| Compound | Symmetry | System | Theory | Remark | Result | experiment |
|---|---|---|---|---|---|---|
| orthorhombic Hf$_2$SnGeO$_8$ | Immm, orthorhombic | -2.4% biaxial strain in the (001) plane | PBE | - | calculated E$_{gap}$ 2.28 eV | - |
| face-centered cubic cobalt | - | - | RPBE | - | atomic volume 11.2 Å³ per atom | volume 11.13 Å³/atom (291 K, diffraction) |
| tetragonal BaAl$_2$TiO$_6$ | P4/mmm, tetragonal | - | PBE | - | calculated E$_{gap}$ 0.42 eV | - |
| trigonal GaAlNAs | P3m1, trigonal | -2% biaxial strain in the (0001) plane | rSCAN | - | average DOS within approximately ±0.2 eV of the Fermi level 0.104 states/eV per atom | - |
| orthorhombic Ba$_2$SrNi$_2$O$_5$ | Immm, orthorhombic | - | PBE+U | - | magnetic moment 0.00 μB/atom | - |
| rhombohedral LiSr$_3$IrO$_6$ | R$\bar{3}$c, rhombohedral | - | PBEsol | - | magnetic moment 0.18 μB/atom | - |
| monoclinic ordered InP$_{0.6}$As$_{0.4}$ | Cm, monoclinic | +1.2% uniaxial strain along [010] | PBEsol | - | strain energy per atom 1.011 meV/atom; uniaxial stress (+ tensile, − compressive) 0.990 GPa | - |
| tetragonal Sr$_2$HfTiO$_6$ | P4/mmm, tetragonal | at 3 GPa | SevenNet-l3i5 (machine-learned potential) | - | atomic volume 13.1 Å³ per atom | - |
| cubic MgDy$_4$Ni | F$\bar{4}$3m, cubic | - | PBE | - | atomic volume 26.1 Å³ per atom | - |
| rhombohedral PbGa$_5$P$_4$ | R3m, rhombohedral | - | LDA | - | average DOS within approximately ±0.2 eV of the Fermi level 0.098 states/eV per atom | - |
| trigonal AlSc$_2$N$_3$ | P$\bar{3}$m1, trigonal | - | r²SCAN | - | G$_{VRH}$ 158.9 GPa; modulus of elasticity (Hill average) 386.8 GPa; stiffness matrix element C11 457.5 GPa; stiffness matrix element C12 129.3 GPa; stiffness matrix element C13 93.39 GPa | - |
| monoclinic dilead molybdate | C2/m, monoclinic | +2% uniaxial strain along [010], other dimensions held | r²SCAN | doubtful | CBM effective mass 1.09 m_e | - |